Computed values

## In2GaSb2As (P3m1)
PET-OMAD-S (machine-learned potential) results
second-order elastic constant C44: 18.71 GPa
VRH Poisson's ratio: 0.294
empirically estimated Vickers hardness: 3.253 GPa
longitudinal acoustic velocity (polycrystalline average): 3.622 km s⁻¹
vt (polycrystal): 1.957 km s⁻¹
Debye temperature from elastic constants: 208.4 K

## Ca3AgMg2 (P4/mmm)
MACE-MPA-0 (machine-learned potential) results
remark: without LO-TO splitting
highest Γ-point phonon frequency: 189 cm⁻¹

## NiAuIn4 (P4/mmm)
PET-OMAD-S (machine-learned potential) results
atomic volume: 21.1 Å^3/atom

## ScTi2B4 (Immm)
DFT-r2SCAN results
atomic volume: 10.3 Å^3/atom

## Hf8Ag2CuNi (I4/mmm)
DFT-HSE06 results
atomic volume: 19.6 Å^3/atom

## Ca2AlSi3 (Imm2)
DFT-PBEsol results
density of states N(E) averaged over approximately EF ± 0.2 eV: 0.305 states/eV per atom
G_VRH: 42.44 GPa
Hill Young's modulus EH: 103.8 GPa
unscreened plasma energy averaged over polarisation directions: 4.146 eV
bulk resistivity × MFP, directional mean: 19.55 10⁻¹⁶ Ω m²
VRH Poisson's ratio: 0.223

## CaMn2O8 (P-3m1)
rVV10 results
bulk elastic modulus: 26 GPa

## Ti4Pd (I4/mmm)
OFR2 results
density of states N(E) averaged over approximately EF ± 0.2 eV: 1.327 states/eV per atom

## NbTiPtSe6 (P3m1)
rVV10 results
atomic volume: 22.8 Å^3/atom

## Zn2TiO4 (P-3m1)
DFT-PBEsol results
remark: without LO-TO splitting
highest Γ-point phonon frequency: 743 cm⁻¹
experiment: Zn2TiO4 (alloy, Fd-3m): highest zone-centre phonon 721 cm⁻¹ (295 K, polarized Raman)

## pretulite (ScPO4)
HSE03 results
calculated energy gap: 6.41 eV
experiment: optical gap 7.0 eV (single crystal, excitonic)

## Bi2STeCl2 (P3m1), uniaxial ε_[0001] = +2%, ε⊥ = 0
HSE06+D3 results
mean nearest-neighbour (NN) spacing: 2.873 Å
shortest center-to-vertex distance in the S coordination polyhedron: 2.729 Å
longest S–X distance (X = first-shell neighbor): 2.729 Å